Ag$_2$SnCSiO$_7$ (P2$_1$/m) | GGA-PBEsol | volumetric mass density: 5.080 g cm⁻³ | mean nearest-neighbour (NN) spacing: 1.665 Å | lattice parameter a: 5.326 Å | cell length b: 6.632 Å | c-axis length: 9.008 Å | lattice parameter β (conventional cell): 91.22 °
VNF (Cmmm) | GGA-PBE (remark: not the ground state; doubtful: it includes the strain energy of another functional's geometry) | heat of formation: -1.58 eV/atom
ScV$_2$N$_2$Cl (P-6m2) | AM05 | average volume per atom: 11.9 Å^3/atom
ZrSnSe$_4$, isolated sheet, uniaxially strained in-plane by +4.8%, normal to a shortest lattice vector | LDA | electronic DOS in a window of about ±0.2 eV centered on the Fermi energy: 0.178 states/eV per atom | strain energy: 14.10 meV/atom | uniaxial membrane stress (negative in compression): 2.355 N/m
B1 SrTe | PBEsol0 | calculated band gap: 3.25 eV [measured: smallest direct gap = 3.6 eV (optical spectroscopy)]
LaY$_2$LuO$_6$ (P3m1), ε_[0001] = +3%, uniaxial | GGA-PBE | strain energy: 4.279 meV/atom | uniaxial normal stress (compression negative): 3.399 GPa
In$_5$P$_2$Sb$_3$ (R3m) | GGA-PBE | average volume per atom: 32.3 Å^3/atom
hexagonal close-packed Sn, under 4.5 GPa pressure | BLYP (remark: without LO-TO splitting) | maximum zone-center phonon frequency (no LO-TO splitting): 88 cm^-1 [measured: Sn (β-Sn, I41/amd) at ambient pressure: highest zone-centre phonon = 132.5 cm⁻¹ (Γ5 mode, neutron scattering)]
HfTiO$_4$ (P2$_1$2$_1$2) | HSE | calculated band gap: 4.30 eV [measured: HfTiO4 (orthorhombic, Pbcn): optical gap = 3.42 eV (nanostructure, nanocrystalline sputtered film, allowed indirect transition, optical transmission)]
Pb3ZrTi2O9 (P4mm), +2.4% uniaxial strain along [001], other dimensions held | GGA-PBE | mean nearest-neighbour (NN) spacing: 2.034 Å | shortest Pb–X distance (X in the first shell): 2.491 Å | maximum first-shell Pb–neighbour separation r$_{max}$: 2.509 Å
Y2GeSiO7 (Cm), +2% biaxial strain in the (001) plane | GGA-PBEsol | electron band mass: 0.47 mₑ
CSi$_3$ (Pm) | GGA-PBEsol | average volume per atom: 14.7 Å^3/atom
LaCuGa$_3$ (I-4m2) | LDA | lattice parameter a: 4.168 Å | c-axis length: 10.35 Å | volumetric mass density: 7.603 g cm⁻³ | mean nearest-neighbour (NN) spacing: 2.622 Å
YBaCuFeO$_5$ (P4mm), uniaxially strained by +3% along [001], zero transverse strain | revPBE | net spin moment: 0.49 μ_B/atom
In$_2$GaAlO$_6$ (P-6m2), +1% (0001) biaxial strain | GGA-PBE | lattice parameter a: 3.360 Å | c-axis length: 12.00 Å | volumetric mass density: 5.976 g cm⁻³ | mean nearest-neighbour (NN) spacing: 1.986 Å | shortest Ga–X distance (X in the first shell): 1.940 Å | maximum first-shell Ga–neighbour separation r$_{max}$: 1.989 Å
Hf2TiVN4 (P2/m) | GGA-PBE | net spin moment: 0.12 μ_B/atom
Fe$_3$Co$_3$Pt$_2$ (Pmmm), ε_[100] = +2.25%, uniaxial | rSCAN | net spin moment: 1.88 μ_B/atom
Cd$_3$Hg$_3$S$_5$Se (P3m1), (0001)-plane biaxial strain: -3%, cell clamped out of plane | GGA-PBEsol | strain energy: 21.28 meV/atom | mean in-plane stress σ$_∥$ (positive = tensile): -4.475 GPa
Al$_2$Ru (Fm-3m) | PET-OMat-S (machine-learned potential) | wavenumber of the lowest-lying optical phonon at the Brillouin zone centre (negative if imaginary): 252.7 cm^-1
SnO (Pmn2$_1$) | GW (G₀W₀@LDA) | calculated band gap: 2.27 eV [measured: SnO (P4/nmm): band gap = 0.7 eV]
Ti$_4$S$_4$SeTe$_3$ (Pm) | r²SCAN+D3(BJ) | heat of formation: -1.13 eV/atom
lithium niobate-type ZnGeO$_3$, +2% (0001) biaxial strain | GGA-PBEsol | electron band mass: 0.20 mₑ
Nb1 Te4 W1 (P-6m2, No. 187), external pressure of 4 GPa | rev-vdW-DF2 | electronic DOS in a window of about ±0.2 eV centered on the Fermi energy: 0.587 states/eV per atom
In$_5$P$_2$As$_3$ (Imm2), +2% (010) biaxial strain | GGA-PBE | lattice parameter a: 4.397 Å | cell length b: 21.30 Å | c-axis length: 6.210 Å | volumetric mass density: 4.917 g cm⁻³ | mean nearest-neighbour (NN) spacing: 2.634 Å | shortest In–X distance (X in the first shell): 2.602 Å
TaVO$_5$ (Cmmm), under 3 GPa pressure | r²SCAN | electronic DOS in a window of about ±0.4 eV centered on the Fermi energy: 0.101 states/eV per atom
HfZrO$_4$ (P-4m2), (001)-plane biaxial strain: +1.6%, cell clamped out of plane | GGA-PBEsol | wavenumber of the lowest-lying optical phonon at the Brillouin zone centre (negative if imaginary): 39.30 cm^-1 | ⟨ε$_∞$⟩: 5.372
InGaS$_2$, isolated sheet, ε$_{biax}$ = -2% in plane | GGA-PBEsol (remark: doubtful) | CBM depth below vacuum: 3.82 eV
α-GeTe (R3m), +1.5% (0001) biaxial strain | PET-OMAD-S (machine-learned potential) (remark: without LO-TO splitting) | maximum zone-center phonon frequency (no LO-TO splitting): 97 cm^-1 [measured: unstrained GeTe (rhombohedral ferroelectric, R3m): highest zone-centre phonon = 127 cm⁻¹ (Raman scattering)]
Ca1 Cu2 Ge2 (I4/mmm, No. 139), cell parameters taken from CeCu2Ge2 | LDA | electronic DOS in a window of about ±0.2 eV centered on the Fermi energy: 0.291 states/eV per atom
W$_5$Ge$_3$Si$_7$ (Fmm2), ε_[100] = -2%, uniaxial | AM05 | electronic DOS in a window of about ±0.4 eV centered on the Fermi energy: 0.179 states/eV per atom
NbAlMg2S6 (R3, rhombohedral) | PET-OMat-S (machine-learned potential) | VRH shear modulus G: 20.40 GPa | Hill-averaged Young's modulus: 53.93 GPa | elastic stiffness constant C$_{11}$: 108.6 GPa | elastic stiffness constant C$_{12}$: 44.37 GPa | elastic stiffness constant C$_{13}$: 23.88 GPa | elastic stiffness constant C$_{33}$: 70.21 GPa
hcp Sr (P6$_3$/mmc) | GGA-PBE | volumetric mass density: 2.633 g cm⁻³ | mean nearest-neighbour (NN) spacing: 4.249 Å | lattice parameter a: 4.249 Å | c-axis length: 7.068 Å | mean bond length between the Sr site and its 12 nearest neighbours: 4.275 Å [measured: density = 2.543 g/cm³ (hcp, 688 K), a = 4.32, c = 7.06 Å (β (hcp), high-temperature phase)]